DFT results

r2SCAN+rVV10 run on Ba2InAs2F (I-42d), (110) surface finished: surface energy = 0.67 J/m2
r2SCAN meta-GGA run on La3Pd2Ga (Cmcm, #63) finished: shear modulus = 20 GPa, Young's modulus = 55 GPa
r2SCAN+rVV10 run on CsLaY2F10 (I4/mmm, #139) finished: bulk modulus = 94 GPa
r2SCAN meta-GGA run on K4Cu2Te2S(011) (P-1, #2) finished: surface energy = 0.21 J/m2
r2SCAN meta-GGA run on La8LuSc7SbAsSe12S8Br2(101) (P1, #1) finished: surface energy = 0.65 J/m2
r2SCAN+rVV10 run on Ag2HgSnSeS3 (Cm, #8) finished: bulk modulus = 51 GPa
r2SCAN meta-GGA run on Nb11ReSi24 (C222, #21) finished: density = 6.03 g/cm³, energy above competing phases = 12 meV/atom, cohesive energy = 5.80 eV/atom, states at Fermi level = 0.33 per eV per atom
r2SCAN+D4 run on H2Si2O3 (R-3, #148) finished: formation energy = -1.93 eV/atom
HSE06 hybrid DFT run on Ni3Ga2Ge3O12 (C2/m, #12) finished: computed band gap = 3.17 eV
r2SCAN+rVV10 run on Ir2Sb3As3 (R-3), (10-11) surface finished: work function = 4.77 eV
r2SCAN meta-GGA run on TaMn7Si8 (R3, #146) finished: volume = 12.2 Å³/atom
r2SCAN+rVV10 run on GaGeO2(AsO4) (C2, #5) finished: mean electron effective mass = 0.45 m_e
r2SCAN meta-GGA run on Ba16GdSc14AlO40 (Pm, #6) (remark: the magnetic order is undecided) finished: largest atomic moment = 6.78 μB, magnetisation = 0.07 T, lead of parallel spins over the best other order = 0.0 meV per magnetic atom
a fit to the RPA's screening (on r2SCAN's bands) run on Zn2InGaO5 (P63/mmc, #194) finished: inverse range of the screening = 1.40 Å⁻¹
r2SCAN+U run on Ti11OsO24 (C222, #21) finished: volume = 11.6 Å³/atom
r2SCAN meta-GGA run on AgBiSe2 (Fd-3m, #227) finished: density = 7.91 g/cm³, energy above competing phases = 0 meV/atom, cohesive energy = 2.87 eV/atom; vs experiment: AgBiSe2 (P-3m1): density 7.95 g/cm³ (300 K, X-ray density)
r2SCAN meta-GGA run on MgHfGe3O9(0001) (R-3, #148) finished: ionization energy = 5.95 eV
r2SCAN meta-GGA run on LuScTi4Ni8Pd10(103) (P4/mmm, #123), without spin polarization finished: surface energy = 2.12 J/m2
GGA-PBEsol run on Rb2BeSiTe2Se2 (C2/c, #15) finished: density = 4.03 g/cm³, energy above competing phases = 23 meV/atom
r2SCAN+U run on Mn2Si(P2O7)2 (C2/c, #15), point defect H_i finished: binding energy of one added H atom = -2.51 eV, volume that one added H atom takes up = 5.5 Å³, change of the cell's net moment with one H atom added = 1 μB
r2SCAN+rVV10 run on Sc5Tl2B8 (R-3m) finished: shear modulus = 104 GPa, Young's modulus = 250 GPa
r2SCAN meta-GGA run on CaNi2O4(130) (Cmcm, #63) finished: adsorption energy of H by r2SCAN = -1.26 eV, adsorption energy of S by r2SCAN = 0.19 eV, adsorption energy of H less that of S by r2SCAN = -1.44 eV
r2SCAN meta-GGA run on antifluorite Rb2O (Fm-3m) finished: volume = 25.6 Å³/atom; vs experiment: volume 25.52 Å³/atom (diffraction)
G₀W₀@r2SCAN run on Mg3HfBe2B26 (P-1) finished: computed band gap by G0W0 = 1.21 eV
r2SCAN+rVV10 run on Li3In3SiTe4Se4 (P2) finished: volume = 29.2 Å³/atom
r2SCAN+U run on Fe5O7 (Cm, #8) finished: computed band gap = 0.45 eV
r2SCAN meta-GGA run on MgAu2HfO4 (Pbcn, #60) finished: bulk modulus = 134 GPa
r2SCAN meta-GGA run on Rb2Ti2O5 (Pbam, #55) finished: shear modulus = 48 GPa, Young's modulus = 120 GPa
r2SCAN+rVV10 run on BaLaHfTaO4N2 (Cmc21) finished: formation energy = -2.88 eV/atom
r2SCAN+rVV10 run on α-PbO2 (Pbcn, #60) finished: net magnetic moment = 0.00 μB/atom
r2SCAN+U+rVV10 run on Cu5Al5GeO12 (P2/m, #10) finished: bulk modulus = 171 GPa
HSE06 hybrid DFT run on Ac2Th2O7 (Fd-3m, #227) finished: computed band gap = 3.85 eV